AlFe3O6 [P-31c]
functional: r²SCAN+U
density: 4.89 g/cm³
energy above competing phases: 46 meV/atom

WCrO3F3 [P1]
functional: r²SCAN+U
computed least direct gap: 2.37 eV

Co3Ni2Rh [P-62m]
functional: r²SCAN+rVV10
formation energy: -0.01 eV/atom

Sr2FeIrO6 [C2/m]
functional: DFT-r2SCAN
formation energy: -2.04 eV/atom

Tl2BaTe2 [R-3m]
functional: DD-RSH-CAM with spin-orbit coupling
computed band gap: 1.66 eV

MgFeCo2 [Fm-3m]
functional: DFT-PBE
density: 6.69 g/cm³
energy above competing phases: 112 meV/atom
cohesive energy: 4.04 eV/atom
states at Fermi level: 0.82 per eV per atom

MoWOBr3Cl4 [P1]
functional: DFT-HSE06
band gap by HSE06: 1.40 eV

Bi4Ni3Th3 [I-43d]
functional: DFT-PBE
volume: 23.8 Å³/atom

Bi4Pd3Zr3 [I-43d]
functional: DFT-PBE
computed band gap: 0.53 eV

PbSe [I213]
functional: DFT-PBE
volume: 28.0 Å³/atom
experiment: PbSe (Fm-3m): volume = 28.45 Å³/atom (120 K, diffraction)

Be4ZnO5 [I-4m2]
functional: DFT-r2SCAN
net magnetic moment: 0.00 μB/atom

Ir3ScB2 [P-62m]
functional: DFT-r2SCAN
net magnetic moment: 0.00 μB/atom

Mn3ZnO6 [R3]
functional: DFT-r2SCAN
remark: the magnetic order is undecided
largest atomic moment: 3.88 μB
magnetisation: 0.12 T
lead of parallel spins over the best other order: -45.8 meV per magnetic atom

RbP [P212121]
functional: LAK
volume: 31.1 Å³/atom

PrNa3S3 [R-3c]
functional: DFT-HSE06
remark: 4f levels left out
computed least direct gap: 2.66 eV

MgZn2-type Os2Ce
functional: DFT-PBE
formation energy: -0.22 eV/atom